r2SCAN run on SrCaYO3 in C2/m finished: average volume per atom = 14.8 Å³ per atom
PBEsol run on Cu8Sn in I4/mmm, (1 0 0) surface, film thickness 7.8 Å (remark: doubtful) finished: electronic density of states near the Fermi level (within about 0.2 eV) = 0.339 states/eV per atom
WC run on InAsS4 in I-4, P-on-As substitution, substitution level 1/5 (remark: doubtful: it includes the strain energy of another functional's geometry) finished: substitution energy = -1.40 eV
LDA run on rock-salt HfN in Fm-3m finished: Poisson's ratio ν_H in the Hill approximation = 0.256, isotropic aggregate V_P = 6.130 km s⁻¹, isotropic aggregate V_S = 3.509 km s⁻¹, elastic-constant Debye temperature T_D = 519.5 K; vs observed: Poisson's ratio = 0.28 (sound velocity), Debye temperature = 291 K (NaCl type, 298 K, diffraction, X-ray Debye-Waller factors)